Calculations on RbAsH4 in C2 with DFT (r2SCAN) yield an E_f of 0.0 eV per atom.
Calculations on LaZn3Al in I4mm with DFT (PBEsol) yield an E_f of -0.4 eV per atom.
With r2SCAN+rVV10, we obtain for Ti2AlO in P63/mmc an E_f of -1.6 eV per atom.
Calculations on Ag7Ni2 in Fmmm with PET-OMat-S (machine-learned potential) yield an E_f of 0.1 eV per atom.
Calculations on CoNi5 in Cmmm with BEEF-vdW (remark: doubtful: it includes the strain energy of another functional's geometry) yield an E_f of 0.0 eV per atom.
Calculations on Pt5NiSi6 in C2/m with BEEF-vdW (remark: doubtful: it includes the strain energy of another functional's geometry) yield an E_f of -0.4 eV per atom.
With PET-OMat-S (machine-learned potential), we obtain for Ba2 Ni1 Si3 in P-62m, No. 189 an E_f of -0.5 eV per atom.
Calculations on Co6IrGe4 in P3m1 with vdW-DF2 (remark: doubtful: it includes the strain energy of another functional's geometry) yield an E_f of 0.3 eV per atom.
Calculations on AlB2-type TiB2 in P6/mmm with DFT (LDA) yield an E_f of -1.2 eV per atom. As measured, it has a formation enthalpy of -294.1 kJ/mol (298 K, calorimetry).
Calculations on In3GaP3Sb in Cm with DFT (r2SCAN) yield an E_f of -0.3 eV per atom.
Calculations on C3 Hf1 Si2 in P3m1, No. 156 with r2SCAN+rVV10 yield an E_f of 0.5 eV per atom.
With DFT (r2SCAN), we obtain for ordered LiIn0.5Al0.5S0.5Se1.5 in P1, No. 1 an E_f of -1.2 eV per atom.
Calculations on ordered GaSe0.5S0.5 in P2_1/m, No. 11 with r2SCAN+D3(BJ) yield an E_f of -0.7 eV per atom.
With BEEF-vdW, we obtain for Al2 C3 Cr5 in R-3m, No. 166 (remark: doubtful: it includes the strain energy of another functional's geometry) an E_f of -0.1 eV per atom.
Calculations on F6 Mo1 Pb1 in P312, No. 149 with DFT (LDA) yield an E_f of -2.6 eV per atom.
With LAK, we obtain for Pt4 S1 in P-42_1c, No. 114 (remark: doubtful: it includes the strain energy of another functional's geometry) an E_f of 0.1 eV per atom.
Calculations on O2 Pb1 S2 Sr2 in C2/m, No. 12 with DFT (PBEsol) yield an E_f of -1.7 eV per atom.
With hybrid DFT (HSE06), we obtain for ordered Hf0.75Ti0.25Pd3 in P-3m1, No. 164 an E_f of -1.0 eV per atom.
Calculations on K2PbGe2Te4 in C2/m with DFT (r2SCAN) yield an E_f of -0.6 eV per atom.
Calculations on In1 Ru1 Sc1 Zr1 in P4mm, No. 99 with PET-MAD-S 1.6 (machine-learned potential) yield an E_f of -0.6 eV per atom.
With r2SCAN+rVV10, we obtain for Ag1 Ca4 Pd3 Zn2 in C2, No. 5 an E_f of -0.6 eV per atom.
Calculations on HfS2I2 in P-1 with rev-vdW-DF2 yield an E_f of -1.2 eV per atom.
Calculations on NaLaSn2O6 in P4/mmm with DFT (PBEsol) yield an E_f of -2.2 eV per atom.
Calculations on Cd3 Te7 Zn4 in Cm, No. 8 with hybrid DFT (HSE06) yield an E_f of -0.6 eV per atom.